First-principles data

[GFN1-xTB (tight binding)] Ti (Fm-3m): mean atomic volume = 18.3 Å3/atom [measured: Ti (P63/mmc): volume = 17.66 Å³/atom (diffraction)]